[HSE06] CdTiAs2 (R3m): calculated smallest valence-to-conduction band gap at the same k-point = 1.347 eV
[PBE0] clinopyroxene CaMgSi2O6: calculated smallest valence-to-conduction band gap at the same k-point = 7.756 eV
[PBE] cubic Bi2Sn2O7: calculated smallest valence-to-conduction band gap at the same k-point = 2.916 eV
[HSE06] TiO2 (P3121), uniaxial strain ε = +1% along [0001]: calculated smallest valence-to-conduction band gap at the same k-point = 4.943 eV [lab value: unstrained TiO2 (anatase, I41/amd): smallest direct gap 3.5 eV]
[HSEsol] Ba3Sc2O6 (I4/mmm): calculated smallest valence-to-conduction band gap at the same k-point = 3.384 eV
[PBEsol0] SnSi2C3 (P3m1), -2% equibiaxial strain in (0001): calculated smallest valence-to-conduction band gap at the same k-point = 3.307 eV
[HSE06@PBE] antifluorite Be2C, uniaxial strain ∥ [111]: -2.25%, transverse dimensions constant: calculated smallest valence-to-conduction band gap at the same k-point = 4.927 eV
[HSE06@PBE] ordered Mg0.5Zn0.5Te (P3m1), -1.2% equibiaxial strain in (0001): calculated smallest valence-to-conduction band gap at the same k-point = 2.329 eV
[PBE] As3In2GaSe6Te3, sheet: calculated smallest valence-to-conduction band gap at the same k-point = 0.787 eV
[r2SCAN] Zn6SeTe5 (P3m1), uniaxial strain ε = -2% along [1-100]: calculated smallest valence-to-conduction band gap at the same k-point = 1.145 eV
[r2SCAN] Mg2CdZn2Te5 (Imm2), -1.5% equibiaxial strain in (010): calculated smallest valence-to-conduction band gap at the same k-point = 1.986 eV
[AM05] NaLaMoO5 (P4/nmm): calculated smallest valence-to-conduction band gap at the same k-point = 3.112 eV
[HSE06@PBE] cubic CsPbBr3 (Pm-3m), +3% equibiaxial strain in (111): calculated smallest valence-to-conduction band gap at the same k-point = 1.898 eV
[HSE06@PBE] Janus SnSSe (P3m1), -2.4% equibiaxial strain in (0001): calculated smallest valence-to-conduction band gap at the same k-point = 2.097 eV
[PBE] ZnIn2O4 (Fd-3m), on the lattice of ZnGa2O4: calculated smallest valence-to-conduction band gap at the same k-point = 2.106 eV
[LAK] AlB3N2P2 (R3m), at 3 gigapascals: calculated smallest valence-to-conduction band gap at the same k-point = 1.452 eV
[GW (G0W0 from PBE)] θ-Al2O3 (C2/m), -4.5% equibiaxial strain in (001): calculated smallest valence-to-conduction band gap at the same k-point = 8.080 eV [lab value: unstrained Al2O3 (α, R-3c): band gap 8.8 eV (direct)]
[HSE06@PBE] InAlO3 (R32): calculated smallest valence-to-conduction band gap at the same k-point = 4.237 eV
[LDA] InCuAl2O4 (P-6m2) (remark: doubtful: the gap is so narrow that the bands may be crossed or inverted): calculated smallest valence-to-conduction band gap at the same k-point = 0.051 eV
[PBE] AlSb: calculated smallest valence-to-conduction band gap at the same k-point = 1.272 eV [lab value: smallest direct gap 2.22 eV]
[GW (G0W0 from PBEsol)] Ga2AlP3 (I-4m2), -2.4% equibiaxial strain in (001): calculated smallest valence-to-conduction band gap at the same k-point = 2.583 eV
[HSE06] KLaTi2O6 (P4/mmm), -2.4% equibiaxial strain in (001): calculated smallest valence-to-conduction band gap at the same k-point = 3.659 eV
[HSE06] Y2O3 (R-3c): calculated smallest valence-to-conduction band gap at the same k-point = 6.127 eV [lab value: Y2O3 (cubic, Ia-3): band gap 5.6 eV]
[PBE] Rb2SnBr3I3 (Fmm2): calculated smallest valence-to-conduction band gap at the same k-point = 0.508 eV
[PBE] GeSi2O6 (C222), -0.75% biaxial strain in the (001) plane: calculated smallest valence-to-conduction band gap at the same k-point = 4.730 eV
[PBE0] GaS (P-6m2), +3% biaxial (0001) strain at constant perpendicular cell length: calculated smallest valence-to-conduction band gap at the same k-point = 2.512 eV [lab value: unstrained GaS (P63/mmc): smallest direct gap 2.8 eV (298 K, approximate one-photon absorption edge)]
[LDA] BiSeI (Pnma), uniaxial strain ε = -0.8% along [010]: calculated smallest valence-to-conduction band gap at the same k-point = 1.363 eV [lab value: BiSeI (Pnma): smallest direct gap 1.39 eV (film, room-temperature photoluminescence peak)]
[PBEsol] B2NP (R3m) (remark: doubtful: the gap is so narrow that the bands may be crossed or inverted): calculated smallest valence-to-conduction band gap at the same k-point = 1.314 eV
[revPBE+D3(BJ)] carobbiite (KF), uniaxial strain ε = +1% along [001]: calculated smallest valence-to-conduction band gap at the same k-point = 6.356 eV [lab value: unstrained KF (rock salt, Fm-3m): band gap 10.8 eV (mostly low-temperature values)]
[HSE06@PBE] 6H-SiC (P63mc), -2% equibiaxial strain in (0001): calculated smallest valence-to-conduction band gap at the same k-point = 4.120 eV [lab value: unstrained SiC (cubic, F-43m): smallest direct gap 6.0 eV (300 K)]
[HSE06@PBE] MgCd2S3 (Pmn21): calculated smallest valence-to-conduction band gap at the same k-point = 2.525 eV
[optB86b-vdW] CdTe: calculated smallest valence-to-conduction band gap at the same k-point = 0.563 eV [lab value: band gap 1.5 eV (bulk)]